Simulation summary

r2SCAN meta-GGA predicts that Co1 Ge2 Ni2 Ti1 [P4mm, #99] (remark: doubtful: two programs disagree under PBEsol) has a net moment of 0.50 μB per atom.

MACE-MPA-0 (machine-learned potential) predicts that Rb2TlPO4 [Imm2] has a volume of 20.0 Å³ per atom.

DFT (PBEsol) predicts that Bi1 Ga2 Sb1 [P-4m2, #115] (P-4m2 order with 33% unlike pairs) has a volume of 30.1 Å³ per atom.

HISS predicts that C$_{18}$H$_{12}$N$_6$NiS$_4$ [P-1, #2] (at 1 GPa) has a calculated smallest direct gap of 2.415 eV.

r2SCAN meta-GGA gives lonsdaleite silicon (-3.6% biaxial strain in the (11-20) plane) a volume of 19.1 Å³ per atom. In the lab, unstrained Si (Fd-3m) shows a volume of 20.02 Å³/atom (298 K, diffraction).

rev-vdW-DF2 gives Sn1 Te4 Zr1 [Cmc2$_1$, #36] a volume of 31.6 Å³ per atom.

mTASK predicts that F1 Li1 Se1 Sr1 [P4/nmm, #129] (remark: doubtful) has a hole mass (harmonic mean over directions) of 0.955 m_e.

r2SCAN meta-GGA predicts that Co1 Pt3 [C2/m, #12] (spins parallel) has a net moment of 0.76 μB per atom. Experiment gives Co0.25Pt0.75 (Pm-3m) a saturation moment per atom of 0.7 μB.